Calculated properties

Within PET-OMat-S (machine-learned potential), the copper gallium germanide CuGaGe in F-43m is found to have a formation energy of 0.0 eV/atom.
Within PBEsol, Nb4PdAg in Cmmm (on the lattice of Zr4PdAg) is found to have a theoretical band gap of 0.0 eV.
Cd4S3Te in Cm (-1.5% uniaxial strain along [100], other dimensions held) was studied in r²SCAN, where its energy difference ΔE with respect to the unstrained lattice equals 1.470 meV per atom and its tension-positive uniaxial stress equals -1.148 GPa.
Within HISS, ScPt2In in Cmcm is found to have a volume of 17 A^3/atom.
Within HSE06, the strontium manganese antimonide SrMn2Sb2 in P-3m1 (remark: not the ground state; doubtful: it relaxed to a cell whose proportions differ from the given one's by over 8%) is found to have a net spin moment of 2.0 μ_B/atom.
Within r²SCAN, the indium aluminum gallium selenide In2AlGaSe4 in C2 is found to have a hole effective mass (harmonic mean over directions) of 0.707 m₀.
YV2Ga2 intermetallic in I4/mmm (at 10 gigapascals) was studied in r²SCAN, where its volume equals 16 A^3/atom.
Within HSE06, GeSn9 in R3m is found to have a theoretical band gap of 0.0 eV.
YIn2ScO6 in P1 was studied in M08-HX, where its theoretical band gap equals 6.9 eV.
Bi2SiO5 in Cmc21 (-1% biaxial strain in the (100) plane) was studied in r²SCAN, where its maximum first-shell bond length around silicon equals 1.660 Å and its ε⊥ (normal to the (100) plane) equals 0.710 %.
Within HSE12s, Pt7Ni2 intermetallic in P-31m ((11-20)-plane biaxial strain: +0.8%) is found to have an average DOS within approximately ±0.2 eV of the Fermi level of 0.440 states/eV per atom, a spin polarization ratio near the Fermi energy of -25.61 % and a maximum spin magnetic moment on a single atom of 1.648 μB.
TiCuAl6 in Fm-3m was studied in SCAN, where its theoretical band gap equals 0.0 eV.
Ga4Al3P3Sb4 in R3m (applied [0001]–[1-100] shear of +6.75%) was studied in HISS, where its theoretical band gap equals 0.5 eV.
Within rVV10, Cu2CrS4 in I-42m (at 4 GPa) (remark: without LO-TO splitting) is found to have a highest optical phonon frequency at Γ of 461 1/cm.
the lithium lanthanum niobium oxide LiLa2NbO6 in P21/c was studied in r2SCAN+D3(BJ), where its volume equals 13 A^3/atom.
the cadmium magnesium selenide CdMgSe2 in P4/mmm (constrained to the CdMgS2 lattice) was studied in r²SCAN (remark: without LO-TO splitting), where its highest optical phonon frequency at Γ equals 251 1/cm.
Within SevenNet-l3i5 (machine-learned potential), Cs2KOI in P4/mmm is found to have a formation energy of -1.3 eV/atom.
Within HSE06, CaZnO2 in P-4m2 is found to have a theoretical band gap of 2.7 eV.
the sodium silver gallium sulfide NaAgGa2S4 in I-4 was studied in PBEsol+D3, where its formation energy equals -0.8 eV/atom.
Within PBEsol, Mo2GaC in P-6m2 (remark: without LO-TO splitting) is found to have a highest optical phonon frequency at Γ of 671 1/cm.
Within PET-OMat-S (machine-learned potential), Cd3Ag intermetallic in Cmmm is found to have a volume of 21 A^3/atom.
Within PBEsol, DyWO4 in Cmmm is found to have a volume of 13 A^3/atom.
Cd5S3Se2 in R3m was studied in PBEsol, where its formation energy equals -0.6 eV/atom.
Within r2SCAN+rVV10, SrCa3Rh intermetallic in Pm-3m is found to have an average DOS within approximately ±0.2 eV of the Fermi level of 0.813 states/eV per atom.
Within OFR2, CaMgZnAl intermetallic in F-43m (at 1.5 gigapascals) is found to have an average DOS within approximately ±0.2 eV of the Fermi level of 0.288 states/eV per atom and a Fermi-surface average of vF of 9.508 10⁵ m/s.
Within MACE-MPA-0 (machine-learned potential), Cu3Ti-type Cu3Sn ((010)-plane biaxial strain: -3.6%) is found to have an energy difference ΔE with respect to the unstrained lattice of 16.76 meV per atom and an average in-plane stress (tensile positive) of -4.767 GPa.
Within LDA, the sodium mercury fluoride Na3HgF6 in R3 (remark: doubtful: it includes the strain energy of another functional's geometry) is found to have a formation energy of -2.2 eV/atom.
Within r2SCAN-L, Sc4As3N in Pm-3m is found to have a volume of 18 A^3/atom.
Within PBE0, GaBNAs in P-6m2 (at 1 GPa) is found to have a theoretical band gap of 1.0 eV.
Within r2SCAN+D3(BJ), Na2Ga2S3Se in R3m is found to have a formation energy of -0.3 eV/atom.
Na2Ga2Se3Te in C2 was studied in PBEsol, where its hole effective mass (harmonic mean over directions) equals 0.427 m₀, its G_Hill equals 6.59 GPa, its polycrystalline Young's modulus (Hill) equals 18.28 GPa, its polycrystalline Poisson's ratio ν (Hill average) equals 0.386 and its isotropic aggregate VP equals 2.935 km/s.
Experimentally, unstrained Si3N4 (Fd-3m) has a band gap of 4.85 eV (powder, soft X-ray emission and absorption). spinel silicon nitride (applied [001]–[110] shear of +5.4%) was studied in HSE06, where its theoretical band gap equals 4.0 eV.